YVO3 (Pnma) / DFT-HSE06 / atomic volume: 11.2 Å^3/atom; vs measured: volume = 11.14 Å³/atom (diffraction)
Tl$_2$SiAs$_2$ (C2/c) / r²SCAN+rVV10 / atomic volume: 25.9 Å^3/atom